V2NbWO8 [Imm2]; PET-OMat-S (machine-learned potential) (remark: doubtful: it relaxed to a cell whose proportions differ from the given one's by over 8%); shear modulus (Hill average) 82.31 GPa; Young's modulus (Hill average) 217.2 GPa; highest zone-centre vibration of the computed cell 789.4 cm⁻¹
Sn3ZnO4 [Pmm2]; SevenNet-l3i5+D3(BJ) (machine-learned potential); shear modulus (Hill average) 17.28 GPa; Young's modulus (Hill average) 43.69 GPa
GaAl2N2As [P21]; MACE-MPA-0 (machine-learned potential); shear modulus (Hill average) 54.47 GPa; Young's modulus (Hill average) 142.6 GPa
diamond cubic Si [Fd-3m]; DFT-r2SCAN; shear modulus (Hill average) 69.37 GPa; Young's modulus (Hill average) 168.2 GPa; elastic constant C11 168.9 GPa; elastic constant C12 61.84 GPa; elastic constant C44 82.52 GPa; Poisson's ratio (Hill average) 0.212 [measured: shear modulus 65 GPa, Young's modulus 165 GPa (bulk), C11 165.7 GPa (diamond cubic, single crystal, 300 K, picosecond acoustics phonon imaging), C12 64 GPa (cubic, single crystal, 298 K), C44 79.6 GPa (diamond, single crystal, pure), Poisson's ratio 0.28 (diamond cubic, 300 K, (100) orientation)]
AuIn4 [Ccce]; PET-OMat-S (machine-learned potential); shear modulus (Hill average) 6.68 GPa; Young's modulus (Hill average) 19.05 GPa; Poisson's ratio (Hill average) 0.426; longitudinal speed of sound in a polycrystal 2.487 km/s; transverse speed of sound in a polycrystal 0.894 km/s; elastic Debye temperature 102.0 K
CaMgO4 [P21/c]; MACE-MPA-0 (machine-learned potential); shear modulus (Hill average) 41.01 GPa; Young's modulus (Hill average) 109.6 GPa; Poisson's ratio (Hill average) 0.336; longitudinal speed of sound in a polycrystal 7.347 km/s; transverse speed of sound in a polycrystal 3.652 km/s; elastic Debye temperature 539.7 K
YScN2 [C2/m]; DFT-PBEsol; shear modulus (Hill average) 138.8 GPa; Young's modulus (Hill average) 333.9 GPa
Ca3La3Cd2 [R-3m]; SevenNet-l3i5 (machine-learned potential); shear modulus (Hill average) 11.19 GPa; Young's modulus (Hill average) 29.04 GPa; elastic constant C11 43.34 GPa; elastic constant C12 17.54 GPa; elastic constant C13 12.86 GPa; elastic constant C33 41.97 GPa
Co2Ni3 [Immm]; MEAM (force field); shear modulus (Hill average) 88.84 GPa; Young's modulus (Hill average) 232.3 GPa; Poisson's ratio (Hill average) 0.307; longitudinal speed of sound in a polycrystal 5.996 km/s; transverse speed of sound in a polycrystal 3.163 km/s; elastic Debye temperature 473.5 K [measured: Co0.4Ni0.6 (alloy, Fm-3m): Young's modulus 199.07 GPa (film, electrodeposited)]
Ti2FeNi3O8 [C2/m]; CHGNet 0.3.0 (machine-learned potential); shear modulus (Hill average) 26.56 GPa; Young's modulus (Hill average) 74.93 GPa; highest zone-centre vibration of the computed cell 869.3 cm⁻¹; energy of mixing from Fe3Ni3O8 and Ti3Ni3O8 in the R-3m structure -66.36 meV/atom; Poisson's ratio (Hill average) 0.411; longitudinal speed of sound in a polycrystal 5.975 km/s
NaCl-type sodium hydride; PBEsol+D3; shear modulus (Hill average) 21.08 GPa; Young's modulus (Hill average) 48.51 GPa; elastic constant C11 48.02 GPa; elastic constant C12 10.71 GPa; elastic constant C44 22.87 GPa; Poisson's ratio (Hill average) 0.151
Na3Ag2Cl5 [C2/m]; SevenNet-l3i5+D3(BJ) (machine-learned potential); shear modulus (Hill average) 11.98 GPa; Young's modulus (Hill average) 32.28 GPa; Poisson's ratio (Hill average) 0.348; longitudinal speed of sound in a polycrystal 3.794 km/s; transverse speed of sound in a polycrystal 1.833 km/s; elastic Debye temperature 220.5 K
Bi2Sb2SeTe5 [Pm]; SevenNet-l3i5+D3(BJ) (machine-learned potential); shear modulus (Hill average) 15.69 GPa; Young's modulus (Hill average) 41.18 GPa; Poisson's ratio (Hill average) 0.312
Yb4SO3 [Pm-3m]; MACE-MPA-0 (machine-learned potential); shear modulus (Hill average) 47.05 GPa; Young's modulus (Hill average) 122.3 GPa; highest zone-centre vibration of the computed cell 348.4 cm⁻¹; energy of mixing from YbO and YbS in the Fm-3m structure 304.1 meV/atom; Poisson's ratio (Hill average) 0.300; longitudinal speed of sound in a polycrystal 4.026 km/s
NbVAs4 [Cm]; PET-OMat-S (machine-learned potential); shear modulus (Hill average) 80.66 GPa; Young's modulus (Hill average) 194.2 GPa; Poisson's ratio (Hill average) 0.204; longitudinal speed of sound in a polycrystal 5.554 km/s; transverse speed of sound in a polycrystal 3.386 km/s; elastic Debye temperature 429.3 K
PtNi7 [C2/m]; PET-OMat-S (machine-learned potential); shear modulus (Hill average) 91.17 GPa; Young's modulus (Hill average) 238.4 GPa
ScNbSi2 [Pmn21]; PET-OMAD-S+D3(BJ) (machine-learned potential); shear modulus (Hill average) 90.73 GPa; Young's modulus (Hill average) 225.3 GPa; Poisson's ratio (Hill average) 0.242; longitudinal speed of sound in a polycrystal 7.165 km/s; transverse speed of sound in a polycrystal 4.181 km/s; elastic Debye temperature 553.5 K
Si5Ge3Sn2 [R3m]; PET-OMat-S (machine-learned potential); shear modulus (Hill average) 39.49 GPa; Young's modulus (Hill average) 97.61 GPa; elastic constant C11 118.0 GPa; elastic constant C12 33.05 GPa; elastic constant C13 30.47 GPa; elastic constant C33 130.7 GPa
ZnHfO3 [R3c]; MACE-MPA-0+D3(BJ) (machine-learned potential); shear modulus (Hill average) 78.66 GPa; Young's modulus (Hill average) 195.5 GPa; elastic constant C11 235.4 GPa; elastic constant C12 72.02 GPa; elastic constant C13 75.18 GPa; elastic constant C33 225.0 GPa
ZnHg3Te4 [P-43m]; MACE-MPA-0 (machine-learned potential); shear modulus (Hill average) 14.90 GPa; Young's modulus (Hill average) 39.34 GPa; energy of mixing from HgTe and ZnTe in the F-43m structure 8.600 meV/atom; Poisson's ratio (Hill average) 0.320; longitudinal speed of sound in a polycrystal 2.845 km/s; transverse speed of sound in a polycrystal 1.464 km/s
Sc2In4O9 [Cm]; SevenNet-0 (machine-learned potential); shear modulus (Hill average) 41.32 GPa; Young's modulus (Hill average) 113.9 GPa; highest zone-centre vibration of the computed cell 594.3 cm⁻¹; energy of mixing from In2O3 and Sc2O3 in the C2/m structure 19.67 meV/atom; Poisson's ratio (Hill average) 0.379; longitudinal speed of sound in a polycrystal 5.841 km/s
RbNa3Li4O4 [Pm]; DFT-PBEsol; shear modulus (Hill average) 22.20 GPa; Young's modulus (Hill average) 54.19 GPa; highest zone-centre vibration of the computed cell 732.7 cm⁻¹; Poisson's ratio (Hill average) 0.220; longitudinal speed of sound in a polycrystal 4.721 km/s; transverse speed of sound in a polycrystal 2.827 km/s
Si3C2Ge [I-4m2]; SevenNet-l3i5 (machine-learned potential) (remark: doubtful: it relaxed to a cell whose proportions differ from the given one's by over 8%); shear modulus (Hill average) 47.59 GPa; Young's modulus (Hill average) 127.0 GPa; elastic constant C11 203.7 GPa; elastic constant C12 45.06 GPa; elastic constant C13 116.8 GPa; elastic constant C33 217.3 GPa
Au [Fm-3m]; SevenNet-l3i5 (machine-learned potential); shear modulus (Hill average) 9.84 GPa; Young's modulus (Hill average) 28.85 GPa; elastic constant C11 154.2 GPa; elastic constant C12 131.4 GPa; elastic constant C44 8.95 GPa; Poisson's ratio (Hill average) 0.465 [measured: shear modulus 28 GPa (fcc, polycrystal), Young's modulus 80 GPa (fcc, 293 K), C11 186 GPa (fcc), C12 159 GPa (fcc), C44 42 GPa (cubic, single crystal, 296.5 K), Poisson's ratio 0.43]
CoCuSi4 [R-3m]; SevenNet-0 (machine-learned potential) (remark: doubtful: it relaxed to a cell whose proportions differ from the given one's by over 8%); shear modulus (Hill average) 21.50 GPa; Young's modulus (Hill average) 61.34 GPa; elastic constant C11 171.8 GPa; elastic constant C12 122.1 GPa; elastic constant C13 120.3 GPa; elastic constant C33 179.1 GPa
InGaSe2 [R3m]; DFT (LDA); shear modulus (Hill average) 19.17 GPa; Young's modulus (Hill average) 48.36 GPa; elastic constant C11 82.08 GPa; elastic constant C12 25.77 GPa; elastic constant C13 16.83 GPa
Na2BrF [P4/mmm]; PET-MAD-S 1.6 (machine-learned potential); shear modulus (Hill average) 16.27 GPa; Young's modulus (Hill average) 41.07 GPa; energy of mixing from NaF and NaBr in the Fm-3m structure 228.6 meV/atom; Poisson's ratio (Hill average) 0.262; longitudinal speed of sound in a polycrystal 4.152 km/s; transverse speed of sound in a polycrystal 2.357 km/s
TaNb3 [Fm-3m]; PET-MAD-S 1.6 (machine-learned potential); shear modulus (Hill average) 16.99 GPa; Young's modulus (Hill average) 48.51 GPa; highest zone-centre vibration of the computed cell 185.6 cm⁻¹; energy of mixing from Nb and Ta in the Im-3m structure -2.844 meV/atom
Ga3NPAs [P3m1]; SevenNet-l3i5 (machine-learned potential); shear modulus (Hill average) 32.21 GPa; Young's modulus (Hill average) 85.32 GPa; elastic constant C11 126.8 GPa; elastic constant C12 67.53 GPa; elastic constant C13 44.55 GPa; elastic constant C33 163.6 GPa
IrPtCo2Ni4Si8 [Cm]; MACE-MPA-0 (machine-learned potential); shear modulus (Hill average) 80.20 GPa; Young's modulus (Hill average) 208.5 GPa; highest zone-centre vibration of the computed cell 395.0 cm⁻¹; energy of mixing from IrCoNi2Si4 and PtCoNi2Si4 in the Pm structure -0.435 meV/atom
Ga2Al3AsSb4 [R3m]; DFT-PBEsol; shear modulus (Hill average) 31.30 GPa; Young's modulus (Hill average) 79.10 GPa; elastic constant C11 102.7 GPa; elastic constant C12 34.53 GPa; elastic constant C13 29.29 GPa
Cd4Hg2SeSTe4 [C2]; Stillinger-Weber (force field); shear modulus (Hill average) 20.59 GPa; Young's modulus (Hill average) 53.88 GPa; highest zone-centre vibration of the computed cell 327.6 cm⁻¹; energy of mixing from Cd2HgSTe2 and Cd2HgSeTe2 in the Imm2 structure -0.527 meV/atom; Poisson's ratio (Hill average) 0.308; longitudinal speed of sound in a polycrystal 3.378 km/s